Computed values

HSE06+D3 run on CS2 (#62), under 1 GPa finished: calculated smallest direct gap = 4.016 eV
HSE06 hybrid DFT run on GaAlPAs (P3m1), +1.5% biaxial strain in the (0001) plane finished: calculated smallest direct gap = 1.784 eV, hole mass (harmonic mean over directions) = 0.244 m_e
HSE06+D3 run on Ca2PbCl6 (#162), (0001) biaxial strain, ε = +1.5% finished: calculated smallest direct gap = 5.051 eV, energy relative to the unstrained cell = 1.901 meV/atom, mean in-plane stress, positive in tension = 0.749 GPa
HSE06+D3 run on C4Br4S3 (#2), (010) biaxial strain, ε = -1.5% finished: calculated smallest direct gap = 2.736 eV
RS-DDH run on delta-GaSe finished: calculated smallest direct gap = 1.902 eV; vs experiment: GaSe (P63mc): band gap = 3.5 eV (film, 1 layer, 77 K, scanning tunnelling spectroscopy)
DFT-LDA run on Na2TlNbO4 (#121), +2% equibiaxial strain in (110), other strain components zero finished: calculated smallest direct gap = 3.502 eV
PBEsol0 run on Ga4Al4Te3SeS4 (#156), -3% [11-20] uniaxial strain finished: calculated smallest direct gap = 1.963 eV
optPBE-vdW run on C10H6N2O4 (P-1), at 4.5 GPa finished: calculated smallest direct gap = 1.696 eV
r²SCANh run on MgCd2Hg2Te5 (I-4m2), -1% uniaxial strain along [001] finished: calculated smallest direct gap = 1.058 eV
evGW0@r²SCAN run on In4Ga2P5As (#156) finished: calculated smallest direct gap = 1.002 eV
rev-vdW-DF2 run on GeH4 (#19) finished: calculated smallest direct gap = 5.613 eV
r²SCAN0 run on Mg2Sn5ZnO8 (#99) finished: calculated smallest direct gap = 2.532 eV
r2SCAN meta-GGA run on rhombohedral LaAlO3 (R-3c), +4.5% shear strain between [0001] and [11-20] finished: calculated smallest direct gap = 4.024 eV; vs experiment: unstrained LaAlO3 (R-3c): band gap = 5.6 eV (single crystal, optical measurement)
rVV10 run on C20H17ClN2O4 (#1), under 1.5 GPa finished: calculated smallest direct gap = 3.014 eV
DFT-LDA run on TiZrPtS6 (P3m1) finished: calculated smallest direct gap = 0.296 eV
SCAN run on InCdGaF6 (P312) finished: calculated smallest direct gap = 3.149 eV